GaScO3 in No. 148; HSE06; theoretical min. direct gap: 6.29 eV; theoretical band gap including spin-orbit coupling: 6.20 eV
PtIr3Ca2Ge4 in No. 115, Mössbauer hyperfine parameters of 193Ir; r²SCAN; average Mössbauer isomer shift (IS) referenced to iridium metal: 0.40 mm/s
RaDyAgTe3 in Cmcm; HSE06 (remark: 4f levels left out); theoretical min. direct gap: 1.72 eV; theoretical band gap including spin-orbit coupling: 1.13 eV; theoretical SOC-corrected minimum direct gap: 1.50 eV
olivine NiLiAsO4; r2SCAN+U; modulus of elasticity in shear: 60.7 GPa; Young's modulus (Y): 152 GPa; Poisson coefficient: 0.25; ρ: 4.59 g/cm³; incompressibility K: 101 GPa; universal anisotropy: 0.12
Tb2Pt9Ge3 in C2/c; r²SCAN; average Bader volume per Tb atom: 14.6 Å³; average Bader volume per Pt atom: 18.8 Å³; average Bader volume per Ge atom: 12.0 Å³
Ru4MnCr in No. 38; r²SCAN; density of states at the Fermi energy: 0.86 per eV per atom
SnSc6Ge2Te3 in No. 12; r²SCAN; plasma energy: 1.98 eV; root mean square (RMS) electron velocity on the Fermi surface: 4.81 ×10⁵ m/s; bulk resistivity × electron mean free path: 62.7 ×10⁻¹⁶ Ω m²; minimum plasma energy ħω_p: 1.84 eV; maximum plasma frequency: 2.17 eV; figure of merit ρλ along the optimal transport axis: 53.9 ×10⁻¹⁶ Ω m²
Cu6OF11 in No. 1; HSE06; theoretical band gap: 1.7 eV
Nd3Pt7Sb4 in C2/m; r²SCAN; atomic volume: 21 A^3/atom; vs experiment: volume = 20.31 Å³/atom (diffraction)
AcGeSbO6 in No. 163; r²SCAN; electron density-of-states effective mass: 0.40 m0; N_C (300 K): 6.4e+18 per cm³; energy difference between the first and second conduction bands: 0.97 eV; valence-band hole effective mass: 2.7 m0; m*_DOS,h: 10 m0; VB effective density of states at 300 K: 8.4e+20 per cm³
Zn4CoZr5 in No. 123; r²SCAN; plasma energy: 2.35 eV; root mean square (RMS) electron velocity on the Fermi surface: 2.90 ×10⁵ m/s; bulk resistivity × electron mean free path: 27.6 ×10⁻¹⁶ Ω m²; minimum plasma energy ħω_p: 1.77 eV; maximum plasma frequency: 2.60 eV; figure of merit ρλ along the optimal transport axis: 22.9 ×10⁻¹⁶ Ω m²
NaCs2AsS4 in No. 12; r2SCAN+rVV10; shortest As–S distance: 2.15 Å; shortest Na–S distance: 2.75 Å; shortest Cs–S distance: 3.50 Å
NiCuAg2O4 in No. 10; r2SCAN+U; ρ: 7.19 g/cm³
YMgRu in P-62m; r²SCAN; CIELAB lightness: 83; redness (a*): 1; CIELAB yellow-blue coordinate b*: 0.00; C* (CIELAB color): 1
C15H13ClN2OS in No. 2; r2SCAN+rVV10; 2p orbital population per N atom (occupied states): 3.7; VBM-referenced center of mass of the occupied N 2p partial DOS: -5.09 eV; 3p orbital population per S atom (occupied states): 4.4; VBM-referenced center of mass of the occupied S 3p partial DOS: -1.12 eV; 3p orbital population per Cl atom (occupied states): 5.1; VBM-referenced center of mass of the occupied Cl 3p partial DOS: -3.34 eV
Zn4Au4Ag5 in No. 87; r²SCAN; density of states at the Fermi energy: 0.25 per eV per atom